Cr23C6-type Co23B6; r²SCAN; volume 9.6 Å³/atom [expt.: volume 9.87 Å³/atom (diffraction)]
Li(110)/AlN(10-10) interface; r2SCAN+rVV10; shortest distance across 1.91 Å; interface dipole -0.585 eV